Computed values

* Fe5RhPt2 (I4/mmm), +1% biaxial strain in the (001) plane: MACE-MPA-0 (machine-learned potential) energy relative to the unstrained structure 0.966 meV per atom, mean in-plane normal stress in the tension-positive convention 1.116 GPa
* NaFeSb$_2$O$_6$ (R3), fixed NaFeBi$_2$O$_6$ cell: DFT (r2SCAN) net magnetic moment μ 0.50 μB per atom
* Ge4Se3Te (R3m): PET-MAD-S 1.6 (machine-learned potential) volume per atom 27.4 Å3/atom
* Mn$_2$GeI$_6$ (P-31m): rev-vdW-DF2 G$_{Hill}$ 10.17 GPa, VRH Young's modulus 25.79 GPa, stiffness matrix element C11 46.24 GPa, stiffness matrix element C12 13.73 GPa, stiffness matrix element C13 8.30 GPa, stiffness matrix element C33 23.68 GPa
* Li2CdSiS2Se2 (Cc): hybrid DFT (HSE06) theoretical band gap E$_g$ 3.07 eV
* monoclinic arsenic tritelluride, -1.6% isotropic strain within the (100) plane: HSE06+D3 theoretical E$_g$^dir 0.864 eV, energy relative to the unstrained structure 3.881 meV per atom, mean in-plane normal stress in the tension-positive convention -1.387 GPa; vs experiment: unstrained As2Te3 (C2/m): band gap 1.0 eV (298 K)
* H$_4$CoO$_2$F$_2$ (C2/m): rev-vdW-DF2 largest local magnetic moment (spin contribution) 2.644 μB
* Cs$_2$PdSe$_2$ (Immm): WC theoretical E$_g$^dir 1.221 eV
* Ge$_4$SO$_7$ (R3): DFT (r2SCAN) effective mass of electrons 0.24 m₀
* Co3Si (P63/mmc), +3% uniaxial strain along [0001]: PET-OMAD-S (machine-learned potential) volume per atom 10.2 Å3/atom
* In$_2$SeS (Cm): SCAN reciprocal of the direction-averaged inverse hole effective mass 0.370 m₀
* Ta3Co7RuAl (P3m1): hybrid DFT (HSE06) net magnetic moment μ 1.20 μB per atom
* Cu2CaSiTe4 (I-42m): DFT (PBEsol) (remark: doubtful: the cell is unstable against strain in DFT) stiffness matrix element C11 66.30 GPa, stiffness matrix element C12 53.28 GPa, stiffness matrix element C13 42.17 GPa, stiffness matrix element C33 43.80 GPa, stiffness matrix element C44 -26.22 GPa
* ScMnPt$_2$ (P4/mmm), -2.4% isotropic strain within the (001) plane: WC orbital moment of the most magnetic element 0.053 μB, mean in-plane normal stress in the tension-positive convention -6.226 GPa
* Ag2ZnSiO4 (I-4): SevenNet-0 (machine-learned potential) frequency of the lowest Γ-point optical mode (negative values denote imaginary frequencies) 40.93 cm^-1
* Ge$_2$SnSe$_2$Te$_2$ (C2/m): rev-vdW-DF2 electronic density of states near the Fermi level (within about 0.2 eV) 0.399 states/eV per atom
* Zr8Pt4Zn3Hg (Immm): DFT (LDA) electronic density of states near the Fermi level (within about 0.4 eV) 0.957 states/eV per atom
* UNCl (P4/nmm), +3% uniaxial strain along [001], other dimensions held: LDA+U theoretical band gap E$_g$ 0.64 eV
* Y$_2$RePt$_3$Si$_4$ (P-4m2): MS0 heat of formation -0.94 eV/atom
* ScAl3N4 (R3m): hybrid DFT (HSE06) theoretical band gap E$_g$ 4.17 eV
* RbB$_3$S$_5$ (P1), fixed KB$_3$S$_5$ cell: r²SCAN50 theoretical E$_g$^dir 6.265 eV
* trirutile-type magnesium tantalate, uniaxial strain ∥ [110]: -3%: hybrid DFT (HSE06) theoretical band gap E$_g$ 4.55 eV; vs experiment: MgTa2O6 (P42/mnm): optical gap 4.28 eV (at an unstated temperature, from the absorption edge in transmission, on a single crystal)
* Mn$_3$GeSn$_2$ (P6/mmm), FM: RPA@PBEsol (remark: doubtful: it includes the strain energy of another functional's geometry) heat of formation -0.08 eV/atom
* Ag2FeCuP2O8 (P-4), +3% uniaxial strain along [001]: DFT (r2SCAN) net magnetic moment μ 0.36 μB per atom
* Pb$_3$HgTe$_4$ (P4/mmm): vdW-DF3-opt2 (remark: doubtful: it includes the strain energy of another functional's geometry) heat of formation -0.28 eV/atom
* Zr$_4$Si$_4$Te$_2$SeS (Aem2): DFT (r2SCAN) theoretical band gap E$_g$ 0.00 eV
* RbAgC2 (P42/mmc): PBEsol+D3 (remark: without LO-TO splitting) maximum zone-center phonon frequency (no LO-TO splitting) 1992 cm^-1; vs experiment: RbAgC2 (P4/mmm): highest zone-centre phonon 1961 cm⁻¹ (powder, Raman)
* Ta$_2$Ir$_2$Al (P4/mbm), fixed Ta$_2$Co$_2$Al cell: TASK electronic density of states near the Fermi level (within about 0.2 eV) 0.428 states/eV per atom
* Pb$_5$SnS$_5$Te (P3m1), -1% isotropic strain within the (0001) plane: r²SCAN+rVV10 volume per atom 28.0 Å3/atom
* LaSc$_2$ZnN (P4/mmm): DFT (PBEsol) stiffness matrix element C33 193.8 GPa, stiffness matrix element C44 43.16 GPa, Poisson's ratio (Voigt–Reuss–Hill average) 0.260, isotropic aggregate V$_P$ 5.499 km s⁻¹, speed of sound (shear waves, polycrystal) 3.132 km s⁻¹, θ$_D$^el 385.3 K
* V$_8$CrMo (C2/m): DFT (PBEsol) frequency of the lowest Γ-point optical mode (negative values denote imaginary frequencies) 140.0 cm^-1
* BaMgMnO4 (I4mm): PET-OMat-S (machine-learned potential) frequency of the highest optical mode at Γ in the computed cell 683.8 cm^-1